First-principles data

According to optB86b-vdW, ScMoN3 in P4mm has a computed band gap of 0.00 eV.
At the r²SCAN+D4 level, Tl2Te5 in I4/m shows a computed band gap of 0.32 eV.
According to LDA, Ba2TiNbO6 in P4/mmm (ε_biax = +2% in the (001) plane, all other strains zero) has a computed band gap of 0.00 eV.
According to HSE06@PBE, Pb2SbTaO6 in Amm2 has a computed band gap of 1.35 eV.
At the LDA level, CuBi2 in I4/mmm (lattice fixed to that of CuIn2) shows a computed band gap of 0.00 eV.
According to LDA, AuAlTeSe in Pmm2 has a computed band gap of 0.00 eV.
At the PBE+D3(BJ) level, InGaSSe in P3m1 (ε_biax = +4.5% in the (0001) plane, all other strains zero) shows a computed band gap of 0.29 eV.
At the HSE level, Rb2CaH2Cl2 in P4/mmm shows a computed band gap of 4.94 eV.
At the GGA-PBEsol level, aluminium antimonate (AlSbO4) in P3_121 (lattice fixed to that of AlAsO4) shows a computed band gap of 2.49 eV.
Experimentally, unstrained HfS2 (P-3m1) has a band gap of 2.0 eV (indirect). At the GW (G₀W₀@PBE) level, 1T-hafnium(IV) sulfide in P-3m1 (under biaxial strain of -3.6% in the (0001) plane) shows a computed band gap of 1.34 eV.
At the HSE level, ZrSi3O8 in R3m (lattice fixed to that of GeSi3O8) shows a computed band gap of 6.13 eV.
As measured, LaLuO3 (Pnma) has an optical gap of 5.6 eV (at an unstated temperature, on a single crystal). At the PBE0@PBE level, orthorhombic lanthanum lutetium oxide ([001] axis strained uniaxially by +1%) shows a computed band gap of 8.23 eV.
According to LDA, In8P3As5 in Pm (Pm ordered phase, 54% dissimilar pairs) has a computed band gap of 0.00 eV.
According to GGA-PBE, Ge in P43212 (-1.2% uniaxial strain along [110]) has a computed band gap of 0.25 eV.
At the GGA-PBEsol level, Co6TaGeSi in P-6 shows a computed band gap of 0.00 eV.
According to GGA-PBEsol, SnSi3C4 in P-43m ([111] axis strained uniaxially by +0.5%) has a computed band gap of 1.66 eV.
At the HSE level, Pb2CuTeO6 in I4/m (-1% biaxial strain in the (001) plane) shows a computed band gap of 2.86 eV.
In the lab, CuInSe2 (phase not stated) shows a band gap of 1.04 eV (bulk material). At the LDA level, copper indium selenide (CuInSe2) in P3m1 shows a computed band gap of 0.00 eV.
In experiments on unstrained PtPb4 (P4/nbm), the band gap is 0 eV (a metal, no gap). According to rev-vdW-DF2, PtPb4 in Ccce (lattice fixed to that of PtSn4) has a computed band gap of 0.00 eV.
According to HSE06+D3(BJ), GeSi6C7 in R3m has a computed band gap of 2.58 eV.
At the vdW-DF2 level, Pb6SiC3 in R3m shows a computed band gap of 0.00 eV.
According to GGA-PBEsol, In2GaAlO6 in Cm (+6.75% shear strain between [100] and [010]) has a computed band gap of 1.40 eV.
At the HSEsol level, TiGeSi2N4O2 in P1 (+2% uniaxial strain along [010]) shows a computed band gap of 3.98 eV.
At the GGA-PBE level, RuRh in R-3m (ε_biax = -2.25% in the (11-20) plane, all other strains zero) shows a computed band gap of 0.00 eV.
When Ga0.5In0.5As (alloy, F-43m) is measured, the band gap is 0.72 eV (polycrystal, 300 K, direct, n = 5e16 to 2.5e18 cm-3, photoconductivity). According to HSE, InGaAs2 in P3m1 (lattice fixed to that of InGaSb2) has a computed band gap of 0.00 eV.
Experiment gives CaTe (Fm-3m) an optical gap of 4.1 eV. At the HSE06@PBE level, CaTe in P63/mmc shows a computed band gap of 2.85 eV.
According to HSE06@PBE, W3MoTe8 in Pmm2 has a computed band gap of 1.16 eV.
According to HSE06@PBE, NaLiTaNbO6 in R3 (under biaxial strain of -1.5% in the (11-20) plane) has a computed band gap of 5.03 eV.
At the LAK level, Be2Ir4GaAl in R-3m (+0.8% biaxial strain in the (0001) plane) shows a computed band gap of 0.00 eV.
Measurements on unstrained Ti3C2Ge (MAX phase, P63/mmc) find a band gap of 0 eV (a metal, no gap). According to GGA-PBE, Ti3C2Ge in P6_3/mmc (under biaxial strain of -1.5% in the (0001) plane) has a computed band gap of 0.00 eV.
At the HSEsol level, H2YGaO4 in Pm (under biaxial strain of -2% in the (001) plane) shows a computed band gap of 4.89 eV.
At the PBE0 level, SnGe3Se4 in Cm (under +6.75% shear between [001] and [010]) shows a computed band gap of 0.91 eV.